PbCl2-type ThS₂ by HSE06 => V/N 22.3 Å^3/atom; vs experiment: volume = 22.29 Å³/atom (diffraction)
ZnAl₂O₄ spinel by PBE => lattice parameter a 8.172 Å; vs experiment: a = 8.12 Å (gahnite, spinel)
SrIn₂As₂ (P6₃/mmc) by revPBE+D3 => E_f -0.57 eV atom⁻¹
alpha-Mg3Bi2 (P-3m1) by rev-vdW-DF2 => bulk modulus B 37 GPa; vs experiment: bulk modulus = 38.4 GPa (resonant ultrasound spectroscopy)
7M weberite Ca₂Ta₂O₇ by r²SCAN+D3 => V/N 12.8 Å^3/atom; vs experiment: Ca2Ta2O7 (Fd-3m): volume = 12.67 Å³/atom (diffraction)
Lu (P63/mmc) by LDA => lattice parameter a 3.384 Å, c 5.240 Å; vs experiment: a = 3.516, c = 5.57 Å (hcp, 293 K)
Ca2CuO3 (Immm) by PET-OMat, Reuss's bound at 300 K, on a structure that the potential relaxed and DFT didn't => bulk modulus B 100 GPa
B1 RbH by revPBE+D3 => V/N 26.9 Å^3/atom; vs experiment: volume = 27.35 Å³/atom (298 K, diffraction)